Simulation summary

r2SCAN+rVV10 gives Mg4ReRu3B16 [Pm] a volume of 9.4 Å³ per atom. r2SCAN meta-GGA predicts that Lu2O3 [R-3c] has a volume of 13.7 Å³ per atom. Measurements on Lu2O3 (I213) find a volume of 13.94 Å³/atom (diffraction).